1. ZnO: LAK bulk elastic modulus 148 GPa; vs measured: bulk modulus 139.4 GPa (adiabatic)
2. chalcopyrite ZnSnP2: DFT-PBE bulk elastic modulus 65 GPa; vs measured: bulk modulus 69.4 GPa (chalcopyrite, 298 K)
3. Li2B4O7 (I41cd): PBEsol, Reuss's bound, as under hydrostatic pressure bulk elastic modulus 33 GPa
4. PbFeO(BO3) (Pnma): PBE+D3 (remark: D3 may have made this false) bulk elastic modulus 68 GPa
5. rhombohedral Bi2Se3: r²SCAN, Reuss's bound, as under hydrostatic pressure bulk elastic modulus 18 GPa; vs measured: bulk modulus 32.9 GPa (powder, equation-of-state fit)
6. wurtzite InN (P63mc): optB88-vdW bulk elastic modulus 125 GPa; vs measured: bulk modulus 125 GPa (wurtzite, X-ray diffraction)
7. pyrope (Mg3Al2Si3O12): B3LYP bulk elastic modulus 160 GPa; vs measured: bulk modulus 176.6 GPa (pyrope, 298 K, adiabatic, Voigt-Reuss-Hill average)
8. CoBr2 (P-3m1): r²SCAN+D4 bulk elastic modulus 23 GPa; vs measured: bulk modulus 24.9 GPa
9. 2H-SnS2 (P-3m1): LDA, Reuss's bound, as under hydrostatic pressure bulk elastic modulus 28 GPa; vs measured: bulk modulus 29 GPa (berndtite, single crystal, isothermal, linear P-V fit to 5 GPa, static compression)
10. GaAs: vdW-DF3-opt2 bulk elastic modulus 64 GPa; vs measured: bulk modulus 75.5 GPa
11. alpha-Ta: revPBE bulk elastic modulus 191 GPa; vs measured: bulk modulus 196 GPa (298 K)
12. YBCO (Ba2YCu3O7): vdW-DF-cx bulk elastic modulus 129 GPa; vs measured: bulk modulus 125 GPa (adiabatic; optimal oxygen content, O7-δ)